Computed values

## TiZrSn2P2 (No. 99)
PET-MAD-S 1.6 (machine-learned potential) results
volume per atom: 19.9 Å^3/atom

## GaAlNAs (No. 156), external pressure of 3 GPa
LDA results
volume per atom: 15.6 Å^3/atom

## PdIrGe2 (No. 26)
SevenNet-l3i5 (machine-learned potential) results
volume per atom: 16.4 Å^3/atom

## elpasolite Cs2AgScBr6
r²SCAN results
volume per atom: 33.4 Å^3/atom

## NaSr2LaSe4 (P2/m)
PET-OMAD-S (machine-learned potential) results
volume per atom: 28.8 Å^3/atom

## Mg2Cd3ZnS6 (No. 21)
PET-OMAD-S (machine-learned potential) results
volume per atom: 23.0 Å^3/atom

## TiTeSe2S2 (No. 2), (100)-plane biaxial strain: +1.2%
LDA results
volume per atom: 22.4 Å^3/atom

## Pd4S (No. 114), +3.6% axial strain in the [100] direction
HSE03 results
volume per atom: 15.1 Å^3/atom

## Sn3Ge2C (No. 119), +1% axial strain in the [001] direction
PBEsol results
volume per atom: 23.9 Å^3/atom

## Heusler LiAg2In
r2SCAN+SOC results
volume per atom: 17.7 Å^3/atom
observed: volume = 17.72 Å³/atom (diffraction)

## Cd2SnSiN4 (No. 82)
LDA results
volume per atom: 13.1 Å^3/atom

## IrNiCuAl (No. 216)
PET-OMat-S (machine-learned potential) results
volume per atom: 12.7 Å^3/atom

## SrCaNi2Ag2Si4 (No. 21)
HSE06 results
volume per atom: 17.7 Å^3/atom

## Nb2RuNiSn2 (No. 122)
PBEsol results
volume per atom: 18.4 Å^3/atom

## Cd4Zn4S5Se3 (No. 160)
r²SCAN results
volume per atom: 23.6 Å^3/atom

## Cu2S (P43212)
PBEsol+U results
volume per atom: 14.1 Å^3/atom
observed: volume = 15.02 Å³/atom (diffraction)